Computed values

formula  symmetry  case  functional  volume [Å³ per atom]  measured
ordered Hf0.5Ti0.5NbN2  P2/m  -  r2SCAN  11  -
ordered ZnS0.625Se0.375  P3m1  -  PET-OMat-S (machine-learned potential)  21  -
Ag2HCl  R-3m  -  PBE  16  -
wurtzite boron phosphide  -  -1% equibiaxial strain in (0001)  PBE  12  unstrained BP (F-43m): volume = 11.77 Å³/atom (diffraction)